When full-Heusler TiNi2Sn is calculated with LDA, the mean atomic volume is 13.3 Å3/atom. Experimentally, TiNi2Sn (Fm-3m) has a volume of 14.11 Å³/atom (diffraction).
We ran LDA on BaSr (space group Pm-3m) and found that its electronic density of states near the Fermi level (within about 0.4 eV) is 1.391 states/eV per atom and its mixing enthalpy (reference states: Ba and Sr, both in space group Im-3m) is 3.821 meV per atom.
When IrCuAl2 (space group P4/mmm, #123) is calculated with PBE, the mean atomic volume is 13.6 Å3/atom.
When WSi (space group Pm-3m) is calculated with PBEsol, the mean atomic volume is 13.9 Å3/atom.
We ran PBEsol on GeSiC2 (space group P-4m2, #115) (biaxially strained by -1% in the (100) plane) and found that its polycrystalline P-wave velocity is 9.675 km s⁻¹, its aggregate shear-wave velocity VS is 5.981 km s⁻¹ and its Debye temperature derived from elastic moduli is 885.8 K.
We ran PBEsol on TiAl3-type InPd3 (space group I4/mmm, #139) and found that its electrical resistivity at 300 K is 4.6 μΩ cm.
When KYS2 (space group R-3m, #166) (biaxially strained by +1.5% in the (0001) plane) is calculated with PBEsol, the mean atomic volume is 25.5 Å3/atom. In the lab, unstrained KYS2 (R-3m) shows a volume of 25.54 Å³/atom (293 K, diffraction).
We ran r²SCAN+SOC on CaC2-type lanthanum dicarbide ((001) in-plane biaxial strain of +2.4%, no out-of-plane cell relaxation) and found that its electronic density of states near the Fermi level (within about 0.2 eV) is 0.342 states/eV per atom, its avg. Fermi velocity vF is 7.281 10⁵ m/s, its strain energy Es is 12.45 meV per atom and its mean in-plane normal stress in the tension-positive convention is 4.536 GPa.
When B3 aluminum arsenide (-1.2% [110] uniaxial strain) is calculated with GFN1-xTB (tight binding), the strain energy Es is 0.784 meV per atom and the uniaxial normal stress (compression negative) is -0.979 GPa.
We ran r²SCAN+D3(BJ) on InAlN2 (space group Pmc21) and found that its hole effective mass mh* harmonically averaged over directions is 0.583 m_e.
We ran rev-vdW-DF2 on CsCl-type HfOs and found that its bulk modulus K is 230 GPa.
When HfAg2In (space group Fm-3m, #225) (same cell size and shape as HfCu2In) is calculated with LDA, the theoretical Eg is 0.00 eV.